{"formula": "SnHg3S4", "sg": "P-43m, no. 215", "xc": "DFT-PBEsol", "remark": "doubtful: the gap is so narrow that the bands may be inverted", "mean electron mass [electron masses]": 0.28}
{"formula": "Sc2CoNiGa10", "sg": "P4/mmm, no. 123", "case": "neutral scandium vacancy, 28 atoms per supercell, pure elements as reference", "xc": "PET-OMAD-S (machine-learned potential)", "defect formation energy [eV]": 2.41}
{"formula": "HfZr2SnSe8", "sg": "P-3m1, no. 164", "case": "neutral antisite tin on the hafnium sublattice, 48 atoms per supercell, pure elements as reference", "xc": "optB88-vdW", "remark": "doubtful: it includes the strain energy of another functional's geometry", "defect formation energy [eV]": 3.56}
{"formula": "Y3IrAu2In3", "sg": "P-62m", "case": "(10-10) surface, 19.8 Å film", "xc": "v2-sregTM", "density of states within about 0.2 eV of the Fermi level [states/eV per atom]": 0.754}
{"formula": "Mg2AuZn3", "sg": "R-3m, no. 166", "xc": "OFR2", "density of states within about 0.4 eV of the Fermi level [states/eV per atom]": 0.252}
{"formula": "Co2AuSe4", "sg": "I41/amd, no. 141", "case": "neutral boron interstitial, 28 atoms per supercell, pure elements as reference", "xc": "r2SCAN+rVV10", "defect formation energy [eV]": 1.58}
{"formula": "La2Ni4AlP3", "sg": "P-4m2, no. 115", "case": "mercury on the aluminum site, 1 out of 4", "xc": "optB88-vdW", "remark": "doubtful: it includes the strain energy of another functional's geometry", "substitution energy [eV]": 1.74}
{"formula": "BaSrCrO4", "sg": "P21/m, no. 11", "case": "(010) face, 5.8 Å thick", "xc": "HISS", "net moment [μB per atom]": 0.29}
{"formula": "Ti4ZnInO2", "sg": "P-6m2, no. 187", "case": "neutral titanium vacancy (site 2 of 2), 32 atoms per supercell", "xc": "DFT-r2SCAN", "mean outward shift of the defect site's first shell of neighbours [Å]": 0.018, "largest shift of a host atom [Å]": 0.067}
{"formula": "Au4Ag3Al", "sg": "P4/mmm, no. 123", "case": "(110) face, 10.5 Å thick", "xc": "rMS-RPBEl", "remark": "doubtful", "density of states within about 0.2 eV of the Fermi level [states/eV per atom]": 0.308}
{"formula": "W3Mo5", "sg": "Pmm2, no. 25", "xc": "DFT-HSE06", "bulk modulus [GPa]": 304}
{"formula": "MoVPt2Se8", "sg": "P2, no. 3", "xc": "r2SCAN+rVV10", "remark": "doubtful", "density of states within about 0.4 eV of the Fermi level [states/eV per atom]": 0.305, "spin polarisation near the Fermi level [%]": -26.49, "largest spin moment on one atom [μB]": 1.532}
{"formula": "InGaP2", "sg": "Pmc21", "case": "(010) surface, 13.9 Å film", "xc": "BLYP+D3(BJ)", "remark": "doubtful: it includes the strain energy of another functional's geometry", "surface energy [J/m²]": 0.96}
{"formula": "Ni4Co8Pd3Pt", "sg": "P3m1, no. 156", "xc": "DFT-PBEsol", "density of states within about 0.4 eV of the Fermi level [states/eV per atom]": 1.067, "spin polarisation near the Fermi level [%]": -56.94, "shear modulus (Hill average) [GPa]": 98.24, "Young's modulus (Hill average) [GPa]": 257.5, "elastic constant C11 [GPa]": 382.6, "elastic constant C12 [GPa]": 164.9}
{"formula": "Nb5S2", "sg": "I4/mmm", "case": "(110) surface, 9.5 Å film", "xc": "DFT-PBEsol", "density of states within about 0.2 eV of the Fermi level [states/eV per atom]": 0.747}
{"formula": "Cu2SnBr6", "sg": "R-3, no. 148", "case": "free-standing 2D crystal, 4 monolayers", "xc": "TM", "ionization potential [eV]": 5.77}
{"formula": "BaCdCu4O6", "sg": "C2/m, no. 12", "xc": "DFT-PBEsol", "remark": "doubtful: it relaxed to a cell whose proportions differ from the given one's by over 8%", "energy of formation [eV per atom]": -0.99}
{"formula": "Ba2YO3F", "sg": "P4/nmm", "case": "(100) surface, 10.8 Å film", "xc": "TM", "remark": "doubtful: it includes the strain energy of another functional's geometry", "surface energy [J/m²]": 0.75}
{"formula": "PdNi7", "sg": "Fm-3m, no. 225", "case": "cadmium on the palladium site, 1 out of 4", "xc": "optPBE-vdW", "density of states within about 0.4 eV of the Fermi level [states/eV per atom]": 1.510, "largest spin moment on one atom [μB]": 0.663}
{"formula": "MgCu2P2O8", "sg": "P1, no. 1", "case": "neutral native phosphorus interstitial, 26 atoms per supercell, pure elements as reference", "xc": "MACE-MPA-0 (machine-learned potential)", "defect formation energy [eV]": 1.30}
{"formula": "Ir2Ni5Ga", "sg": "Fmmm", "case": "Zn substituting for Ga, 1 in 4", "xc": "r2SCAN+SOC", "remark": "doubtful: it includes the strain energy of another functional's geometry", "substitution energy [eV]": 0.50}
{"formula": "RhCo2", "sg": "P4/nmm, no. 129", "xc": "DFT-PBEsol", "bulk modulus [GPa]": 246}
{"formula": "Nb3VRu4", "sg": "P4/mmm", "case": "neutral Nb vacancy (12-fold site), 32-atom cell, from the pure elements", "xc": "DFT-PBEsol", "defect formation energy [eV]": 2.03}
{"formula": "Sc4Pd2NiZn", "sg": "R-3m", "xc": "DFT-r2SCAN", "volume [Å³ per atom]": 17.5}
{"formula": "In4Ga2P5As", "sg": "Cm, no. 8", "case": "neutral indium vacancy (site 1 of 4), 36 atoms per supercell", "xc": "DFT-PBEsol", "remark": "doubtful: the moment doesn't fit the electron count, so bands are partly filled on this k-mesh", "calculated widest gap near the Fermi level [eV]": 0.417, "calculated gap between filled and empty levels [eV]": 0.000}
{"formula": "ScAgP2Se6", "sg": "P-31c", "case": "sheet, 4 layers", "xc": "HSE06+D3", "remark": "doubtful: the cell may not be fully relaxed", "calculated band gap [eV]": 2.61}
{"formula": "Pt2B", "sg": "P63/mmc, no. 194", "case": "fluorine on the boron site, 1 out of 8", "xc": "DFT-HSE06", "substitution energy [eV]": 1.64}
{"formula": "PtAg8", "sg": "I4/mmm", "xc": "DFT-HSE06", "calculated band gap [eV]": 0.00}
{"formula": "WAlO4", "sg": "Cmmm, no. 65", "case": "bromine on the tungsten site, 1 out of 4", "xc": "rev-vdW-DF2", "remark": "doubtful: the average over energy may be far from the value at the Fermi level itself, and can even change the other way", "density of states within about 0.4 eV of the Fermi level [states/eV per atom]": 0.220}
{"formula": "ScPd9Ag2", "sg": "P4/mmm", "case": "neutral Sc-on-Pd antisite (site 3 of 4), 24-atom cell", "xc": "DFT-r2SCAN", "mean outward shift of the defect site's first shell of neighbours [Å]": -0.013, "largest shift of a host atom [Å]": 0.043}
{"formula": "monoclinic VTe2", "sg": "C2/m", "case": "sheet, 2 layers", "xc": "rMS-RPBEl", "net moment [μB per atom]": 0.43}
{"formula": "LaSO", "sg": "Cmce, no. 64", "xc": "DFT-PBEsol", "lattice constant a [Å]": 13.15, "lattice constant b [Å]": 5.868, "lattice constant c [Å]": 5.863, "measured": "a = 13.215, b = 5.943, c = 5.938 Å (diffraction, on the paper's own axes)"}